- TaMoIr10 in C2/m, no. 12: DFT-r2SCAN E_f -0.34 eV/atom
- BaCoSO in P21/m, no. 11: DFT-HSE06 E_f -1.94 eV/atom
- ScZrInGa in P4mm, no. 99: OFR2 E_f -0.51 eV/atom
- HfTiNb2Se8 in C2/m: HSE06+D3(BJ) E_f -1.13 eV/atom
- CoCu5 in Cmmm, no. 65: PET-OMat-S (machine-learned potential) E_f 0.11 eV/atom
- BaSrCaFeO6 in F-43m, no. 216: r²SCAN+rVV10 (remark: doubtful: it includes the strain energy of another functional's geometry) E_f -2.46 eV/atom
- WMoPt2 in Cmmm: PET-OMAD-S (machine-learned potential) E_f -0.26 eV/atom
- TiNbCN in P21/m: optB88-vdW (remark: doubtful: it includes the strain energy of another functional's geometry) E_f -1.36 eV/atom
- Zn2Y in Fd-3m: DFT-HSE06 (remark: doubtful: it includes the strain energy of another functional's geometry) E_f -0.36 eV/atom; vs experimental value: Zn2Y (Imma): formation enthalpy -143.8 kJ/mol (powder, 298 K, zinc vapour pressure by dew point)
- SrMoSe4 in I41/a, no. 88: DFT-PBEsol E_f -0.70 eV/atom
- BaLa2Ni in R3m, no. 160: DFT-PBEsol E_f -0.06 eV/atom
- Pb2CdSnSe4 in P2/m, no. 10: DFT (LDA) E_f -0.45 eV/atom
- InGa3P3Sb in Pm: optPBE-vdW E_f -0.24 eV/atom
- Ca2Co4Si2GeSb in Amm2, no. 38: SCAN+rVV10 (remark: doubtful: it includes the strain energy of another functional's geometry) E_f -0.47 eV/atom
- HfNbO4 in I-4m2, no. 119: SCAN E_f -3.18 eV/atom
- InAl3P2Sb2 in R3m, no. 160: r²SCAN+rVV10 (remark: doubtful: it includes the strain energy of another functional's geometry) E_f -0.34 eV/atom
- Ca2AlSi in Amm2, no. 38: PET-MAD-S 1.6 (machine-learned potential) E_f -0.46 eV/atom
- Be2Zn3Se3Te2 in R3m, no. 160: DFT-r2SCAN E_f -0.68 eV/atom
- BaAu2In in R-3m, no. 166: DFT (LDA) E_f -0.55 eV/atom
- GeCdSn2SbAs3 in Cm, no. 8: DFT-r2SCAN E_f 0.01 eV/atom
- ZrRuS in F-43m, no. 216: DFT-r2SCAN E_f -0.77 eV/atom
- Hf4Ge4SeS3 in I4mm, no. 107: DFT-HSE06 E_f -1.14 eV/atom
- AuInSe2 in P1, no. 1: PET-OMAD-S (machine-learned potential) E_f -0.26 eV/atom
- Lu2ZrN3 in P-3m1: DFT-PBEsol E_f -1.96 eV/atom
- K2CuBi in Cmcm: PET-MAD-S 1.6 (machine-learned potential) E_f -0.33 eV/atom
- LaInAlSn in Pmmm, no. 47: SCAN+rVV10 (remark: doubtful: it includes the strain energy of another functional's geometry) E_f -0.54 eV/atom
- Rh2Cu3 in R-3m, no. 166: DFT-HSE06 E_f 0.04 eV/atom
- GaBiIn2S6 in Cm: optB88-vdW E_f -0.63 eV/atom
- Ni2GaAl in Fm-3m: DFT (LDA) E_f -0.56 eV/atom
- La3CaAu in Pm-3m, no. 221: MACE-MPA-0 (machine-learned potential) E_f -0.13 eV/atom
- Mg2NiCu in Fm-3m, no. 225: vdW-DF2 E_f -0.23 eV/atom
- SrSb2Sc2O7 in R32, no. 155: r²SCAN+D3(BJ) E_f -2.63 eV/atom